Simulation summary

Sr6PdP2N (P21/c) was studied in r2SCAN+rVV10, where its volume equals 28.8 Å³ per atom. Within r²SCAN, Ag6CaF12 (P-1) is found to have a volume of 15.1 Å³ per atom. SnPuBr5 (P-1) was studied in r2SCAN+rVV10, where its volume equals 32.6 Å³ per atom. Within r²SCAN, PuNF (P4/nmm) is found to have a volume of 14.2 Å³ per atom. Within r2SCAN+rVV10, AlPtBa2 (R3m) is found to have a volume of 37.3 Å³ per atom. hcp holmium (P63/mmc) was studied in PBE0, where its volume equals 32.4 Å³ per atom. As measured, it has a volume of 31.12 Å³/atom (diffraction). TaCa4N4 (P-1) was studied in r²SCAN, where its volume equals 16.5 Å³ per atom. Within revTPSS, SbSeI (Pnma) is found to have a volume of 32.1 Å³ per atom. In experiments on it, the volume is 31.15 Å³/atom (diffraction). MnRbH2Cl8 (P-1) was studied in r2SCAN+U+rVV10, where its volume equals 23.8 Å³ per atom. Fe2OsCl8 (P-1) was studied in r2SCAN+U+rVV10, where its volume equals 23.0 Å³ per atom. SnLa4Sb (C2/c) was studied in r²SCAN, where its volume equals 33.5 Å³ per atom. Ga2Fe3 (C2/m) was studied in r²SCAN, where its volume equals 12.7 Å³ per atom. Within r2SCAN+U, FeAgO4 (P-1) is found to have a volume of 11.9 Å³ per atom. Within revTPSS, half-Heusler CoZrSb (F-43m) is found to have a volume of 18.3 Å³ per atom. Within r²SCAN, PaCdNa2S4 (P2/m) is found to have a volume of 22.7 Å³ per atom. NbSr5N4F2 (Amm2) was studied in r²SCAN, where its volume equals 18.9 Å³ per atom. T′-type La326 was studied in r2SCAN+U, where its volume equals 14.1 Å³ per atom. Measurements on it find a volume of 13.83 Å³/atom (298 K, diffraction). Within r2SCAN+U, Ti4La3BaO12 (P1) is found to have a volume of 12.7 Å³ per atom. Within r²SCAN, Pu3AcCs2O12 (P-1) is found to have a volume of 17.7 Å³ per atom. PtRhBa4 (P21/c) was studied in r²SCAN, where its volume equals 42.2 Å³ per atom. MnTl2SiS4 (P-1) was studied in r2SCAN+rVV10, where its volume equals 25.0 Å³ per atom. Within r2SCAN+rVV10, PaCs12O7 (R-3) is found to have a volume of 44.8 Å³ per atom. Within r2SCAN+rVV10, Pr6RhBr10 (P-1) is found to have a volume of 34.2 Å³ per atom. cobalt ferrite (CoFe2O4) (Imma) was studied in revPBE, where its volume equals 10.6 Å³ per atom.